Computed values

[LDA] tetragonal diplatinum silicide: DOS near EF (about ±0.2 eV) = 0.246 states/eV per atom, average electron speed at the Fermi level = 10.63 10⁵ m/s
[PBE+D3] fluorite-type AuGa2, at 10 gigapascals: DOS near EF (about ±0.2 eV) = 0.268 states/eV per atom, average electron speed at the Fermi level = 11.73 10⁵ m/s
[GGA-PBE] cubic zirconium(III) nitride, -2% isotropic strain within the (001) plane: DOS near EF (about ±0.2 eV) = 0.327 states/eV per atom, average electron speed at the Fermi level = 10.15 10⁵ m/s, orientationally averaged unscreened plasma frequency = 8.947 eV, free-carrier plasma energy in the ab plane = 9.042 eV, unscreened plasma frequency along c = 8.753 eV, mean ρ0 × λ over crystal directions = 6.523 10⁻¹⁶ Ω m² [observed: ZrN (Fm-3m): plasma energy 7.66 eV (film, 295 K, Drude-Lorentz fit to published optical spectra), plasma energy 7.35 eV (film, 295 K, Drude-Lorentz fit to published optical spectra)]
[r²SCAN] TiWAl2 (P4/mmm), on the lattice of TiCuAl2: DOS near EF (about ±0.2 eV) = 0.790 states/eV per atom
[WC] TiGe (P63/mmc): DOS near EF (about ±0.2 eV) = 0.300 states/eV per atom
[r²SCAN] rhombohedral elemental antimony, at 2 gigapascals (remark: doubtful): DOS near EF (about ±0.2 eV) = 0.094 states/eV per atom
[LDA] CdPb2S2Se (I4/mmm), in the unit cell of MgPb2S2Se: DOS near EF (about ±0.2 eV) = 0.032 states/eV per atom
[r²SCAN] TaNbMo (I4mm), in the unit cell of TaWMo: DOS near EF (about ±0.2 eV) = 0.837 states/eV per atom, average electron speed at the Fermi level = 5.544 10⁵ m/s, orientationally averaged unscreened plasma frequency = 7.452 eV, free-carrier plasma energy in the ab plane = 7.952 eV, unscreened plasma frequency along c = 6.334 eV, mean ρ0 × λ over crystal directions = 6.351 10⁻¹⁶ Ω m²
[LDA (VWN)] ZrHf3C4 (Pmmm), on the lattice of ZrTa3C4: DOS near EF (about ±0.2 eV) = 0.141 states/eV per atom
[r²SCAN] Ti2Ga (P6_3/mmc), -4.5% isotropic strain within the (0001) plane: DOS near EF (about ±0.2 eV) = 0.865 states/eV per atom, E_strain = 70.97 meV per atom, average in-plane stress (tensile positive) = -17.41 GPa
[LDA] hcp technetium (P6_3/mmc): DOS near EF (about ±0.2 eV) = 0.952 states/eV per atom, average electron speed at the Fermi level = 5.328 10⁵ m/s
[GGA-PBEsol] Pd (Fm-3m): DOS near EF (about ±0.2 eV) = 2.120 states/eV per atom, average electron speed at the Fermi level = 2.958 10⁵ m/s, polycrystalline shear modulus in the Voigt-Reuss-Hill approximation = 53.21 GPa, E_VRH = 146.9 GPa, elastic modulus C11 = 245.6 GPa, elastic modulus C12 = 182.9 GPa [observed: shear modulus 43.6 GPa (fcc), Young's modulus 121 GPa (isotropic mean value), C11 227.1 GPa (fcc, 298 K), C12 176 GPa (cubic, single crystal)]